First-principles data

rocksalt PbTe [Fm$\bar{3}$m, #225], +3.6% uniaxial strain parallel to [111] by r2SCAN (remark: without LO-TO splitting) -> highest optical phonon frequency at Γ 21 cm-1 [observed: unstrained PbTe (Fm-3m): highest zone-centre phonon = 31.69 cm⁻¹ (300 K, zone-centre TO phonon)]
trigonal CsNaMg$_2$Sb$_2$ (cesium sodium magnesium antimonide) [P$\bar{3}$m1, #164], with the lattice vectors of CsNaCd$_2$Sb$_2$ by PBEsol (remark: without LO-TO splitting) -> highest optical phonon frequency at Γ 263 cm-1